Calculated properties

Within r2SCAN, A15 Ta₃Sb is found to have a density of electronic states g(E) within roughly 0.2 eV on either side of the Fermi level of 0.372 states/eV per atom. CaCoOS in Cmc2₁, orthorhombic was studied in vdW-DF-cx, where its total magnetic moment per atom equals 0.00 Bohr magnetons per atom. Within MACE-MPA-0 (machine-learned potential), Rh₃Pd₂PtO₆ in C2/m, monoclinic is found to have a VRH shear modulus G of 38.03 GPa, a polycrystalline Young's modulus (Hill) of 103.9 GPa, a largest normal-mode wavenumber at the simulation cell's Brillouin-zone center of 526.2 cm^-1, a ΔH_mix relative to RhPdO₂ (R3̄m) and RhPtO₂ (R3̄m) of 18.87 meV per atom, a Poisson's ratio (Hill) of 0.366 and a longitudinal sound velocity v_l (polycrystalline) of 4.487 km/s. As measured, unstrained GeO2 (rutile, P42/mnm) has a band gap of 4.68 eV (10 K, optical absorption). Within evGW@r2SCAN, beta-cristobalite-type germanium dioxide in I4̄2d, tetragonal (under biaxial strain of +1% in the (001) plane) is found to have a calculated E_g^dir of 8.150 eV. Within HISS, CdHg3STe3 in Amm2 (+0.8% biaxial strain in the (001) plane) is found to have a calculated E_g^dir of 0.478 eV. PtCuGa2 in I-4m2 was studied in PBEsol, where its lowest zone-center optical phonon frequency (negative if imaginary) equals 98.71 cm^-1. TaVMo₂ in Cmmm, orthorhombic was studied in HSE06, where its V/N equals 15.4 Å³ per atom. Within PBEsol, AuPdCuSn in I4̄m2, tetragonal is found to have an elastic stiffness constant C13 of 141.7 GPa, an elastic stiffness constant C33 of 167.9 GPa, an elastic stiffness constant C44 of 35.84 GPa, a directionally averaged bare plasma frequency of 7.179 eV, an ω_p (basal plane) of 6.803 eV and an intraband plasma energy for polarisation parallel to the c axis of 7.878 eV. Within r2SCAN, Ga₄Al₃NSb₆ in R3m, rhombohedral is found to have a V/N of 26.4 Å³ per atom. TiWCu in P4/nmm, tetragonal was studied in HSE06 (remark: doubtful: it includes the strain energy of another functional's geometry), where its E_form equals -0.11 eV/atom. YTiF₆ in Fm3̄m, cubic was studied in r2SCAN+SOC, where its density of electronic states g(E) within roughly 0.2 eV on either side of the Fermi level equals 0.925 states/eV per atom, its maximum site-projected spin moment equals 0.898 μ_B and its highest atom-resolved orbital moment m_L in absolute value equals 0.080 μ_B. Within HISS, HfMoGe in Pnma, orthorhombic (+1.5% uniaxial deformation along [010]) is found to have a V/N of 16.9 Å³ per atom. Within MACE-MPA-0 (machine-learned potential), Sb2O2Te in I4/mmm (remark: without LO-TO splitting) is found to have a maximum zone-center phonon frequency (no LO-TO splitting) of 336 cm^-1. Within PBEsol, NbV₂In in P4/mmm, tetragonal is found to have a density of electronic states g(E) within roughly 0.4 eV on either side of the Fermi level of 0.851 states/eV per atom, a largest normal-mode wavenumber at the simulation cell's Brillouin-zone center of 285.9 cm^-1 and a ΔH_mix relative to Nb₃In (P4/mmm) and V₃In (P4/mmm) of 29.61 meV per atom. Within PBEsol+SOC, Mn₂FePb in P4/mmm, tetragonal is found to have a density of electronic states g(E) within roughly 0.2 eV on either side of the Fermi level of 0.824 states/eV per atom, a maximum site-projected spin moment of 2.872 μ_B and a highest atom-resolved orbital moment m_L in absolute value of 0.058 μ_B. Within HSE06, TaPd₂Zn in P4/mmm, tetragonal is found to have a B_0 of 179 GPa.